GGA-PBEsol gives a (10-11) slab of Fe3AlGe (thickness ≈ 8 Å, indices referred to the ordered cell) a lattice parameter a of 4.983 Å, a b of 12.24 Å, a nearest-neighbor distance averaged over all atoms of 2.395 Å and a thickness excluding van der Waals radii of 7.443 Å. r²SCAN gives B substituting for O in cubic magnesium peroxide (doped with 3.12% boron) a lattice parameter a of 4.865 Å, an average distance from the dopant atom to the nearest neighboring atom of 1.255 Å and a lattice volume change on a per-atom basis of 1.907 %. r²SCAN predicts that Cd substituting for Ga (5-fold site) in monoclinic BaPtGa3 (C2/c) (sublattice concentration 1/18) has a lattice parameter a of 6.528 Å, a b of 10.62 Å, a length of lattice vector c of 6.347 Å, an average bond length at the dopant site (5 nearest neighbors) of 2.827 Å and a lattice volume change on a per-atom basis of 1.683 %. GGA-PBEsol gives rhombohedral CrTi2ZrN4 (R3m) a lattice parameter a of 3.044 Å and a length of lattice vector c of 28.94 Å. r²SCAN predicts that S substituting for As in Ga4PAs2Sb (P-4m2) (1 in 8) has a lattice parameter a of 4.072 Å, a length of lattice vector c of 11.40 Å, an average bond length at the dopant site (4 nearest neighbors) of 2.479 Å and a lattice volume change on a per-atom basis of 0.191 %. r²SCAN predicts that monoclinic Li4Sr3Si2N6 (C2/m) has a lattice parameter a of 6.117 Å, a b of 9.648 Å and a length of lattice vector c of 6.193 Å. Experiment gives it a = 6.127 Å (single crystal, 200 K, single-crystal X-ray diffraction, on the paper's own axes). GGA-PBEsol gives triclinic Mg5Pt3 (P-1) a lattice parameter a of 5.374 Å, a b of 7.516 Å and a length of lattice vector c of 7.690 Å. GGA-PBEsol predicts that a (110) slab of Ni2AgSi (thickness ≈ 8 Å, indices referred to the ordered cell) has a lattice parameter a of 3.865 Å, a b of 6.487 Å, a nearest-neighbor distance averaged over all atoms of 2.386 Å and a thickness excluding van der Waals radii of 5.968 Å.